With r2SCAN meta-GGA, we obtain for orthorhombic SrNiAl₄ in Pmma an E_form of -0.42 eV/atom. Calculations on HP-LaPdSn with r2SCAN meta-GGA yield a width of the photon-energy interval showing hyperbolic behaviour of 0.00 eV, a metric chroma (C*) of 3, a CIE 1976 lightness (L*) of 76.9, a red–green coordinate a* of 1, a yellowness (b*) of 3 and a lowest principal plasma energy of 1.65 eV. With r2SCAN meta-GGA, we obtain for the (001) surface of YIr2Si2 in I4/mmm a surface energy γ of 1.69 J/m2. Calculations on hexagonal titanium carbosilicide in P6₃/mmc with r2SCAN meta-GGA yield a width of the photon-energy interval showing hyperbolic behaviour of 0.00 eV, a metric chroma (C*) of 2, a CIE 1976 lightness (L*) of 76.7, a red–green coordinate a* of 0.00, a yellowness (b*) of 2 and a lowest principal plasma energy of 4.02 eV. With r2SCAN meta-GGA, we obtain for rhombohedral Ti₂Ni₃Cu₃ in R32 a net spin moment of 0.00 μ_B/atom. Experimentally, AgBiP2Se6 (R-3) has a volume of 25.30 Å³/atom (293 K, diffraction). Calculations on rhombohedral AgBiP₂Se₆ in R3̄ with r²SCAN+rVV10 yield a V/N of 25.7 Å³/atom. With r²SCAN+rVV10, we obtain for the (100) surface of Ga2TeSe2 in Cc a surface energy γ of 0.53 J/m2. Calculations on murdochite-type Ni6MnO8 in Fm-3m with r²SCAN+U yield an E_form of -1.37 eV/atom. Calculations on rhombohedral ordered LaTe₀.₇₅S₀.₂₅ in R3̄m (wavelength: 633, thickness: 10) with r2SCAN meta-GGA yield a ⟨σ_abs⟩/V over the 400–700 nm band for a small sphere in H₂O of 23.1 μm² per μm³, a ⟨σ_abs⟩/V over the 700–1350 nm band for a small sphere in H₂O of 18.9 μm² per μm³ and an average interband ε2 from 800 to 2500 nm of 20.2. Calculations on corundum-type Mg₄Ta₂O₉ in P3̄c1 with r2SCAN meta-GGA yield a κL along a at 300 K (BTE, r2SCAN) of 7.50 W/(m·K), a lattice thermal conductivity along the b axis at 300 K (BTE, r2SCAN) of 7.50 W/(m·K), a c-axis phonon thermal conductivity κph at T = 300 K (Boltzmann transport equation, r²SCAN meta-GGA) of 8.49 W/(m·K), a phonon mean-free-path at a normalised accumulated thermal conductivity of 0.5 at 300 K (Peierls–Boltzmann equation, r²SCAN) of 69.8 nm, an isotropic average of the lattice thermal conductivity tensor at 300 K without isotopic disorder (phonon Boltzmann equation, r2SCAN meta-GGA) of 7.90 W/(m·K) and a Γ_4ph/Γ_total of heat-carrying phonons at 300 K (r2SCAN, BTE) of 4.0 %. Calculations on orthorhombic Sc₃Rh₂Ga₉ in Immm with r2SCAN meta-GGA yield a shear modulus μ of 65 GPa and an E-modulus of 164 GPa. In experiments on MnFe2O4 (Fd-3m), the volume is 10.96 Å³/atom (diffraction). With r²SCAN+U, at 300 K with vibrations, we obtain for spinel manganous ferrite a vibrationally corrected r²SCAN+U equilibrium volume at 300 K of 11.20 Å³/atom. With Boltzmann equation in r²SCAN+rVV10, we obtain for triclinic CsTe₄Se₂ in P1 a ratio of coherence conductivity κc to total lattice thermal conductivity κL at 300 K (BTE with the r2SCAN functional) of 50.00 %, an anisotropy factor κ_lat(max)/κ_lat(min) at T = 300 K from the BTE with the r2SCAN meta-GGA of 1.45, a 300 K lattice thermal conductivity (LTC) in the lowest-κ direction from r2SCAN Boltzmann transport calculations of 0.20 W/(m·K), an average phonon linewidth-to-frequency ratio at 300 K from the Boltzmann transport equation with r2SCAN of 7.50 % and an average κL at 300 K (BTE, r2SCAN) of 0.24 W/(m·K). With r²SCAN+rVV10, we obtain for tetragonal Ca₂Co₃As₄ in P4̄m2 an E_form of -0.62 eV/atom. Calculations on monoclinic Cu₂MgIn₂S₅ in Cm with r2SCAN meta-GGA yield a shear modulus μ of 25 GPa and an E-modulus of 67 GPa. Calculations on monoclinic BaGa₄O₇ in C2/c with HSE06 hybrid DFT yield a computed smallest valence-to-conduction band separation at the same k-point of 4.25 eV, a computed SOC-corrected band gap of 4.25 eV, a crystallographic density Dx of 4.85 g/cc and a signed distance to the hull of all other phases (positive above) of -8 meV atom⁻¹.